Calculated properties

compound & symmetry & system & measured & theory & computed smallest direct gap [eV] \\
\hline
InGaAl2N4 & I-42m, No. 121 & ε_biax = +2.4% in the (001) plane & - & DFT-r2SCAN & 2.332 \\
monoclinic hafnium dioxide & - & ε_biax = +1% in the (010) plane & unstrained HfO2 (monoclinic, P21/c): smallest direct gap 5.61 eV (powder, 300 K, diffuse reflectance) & DFT-HSE06 & 5.763 \\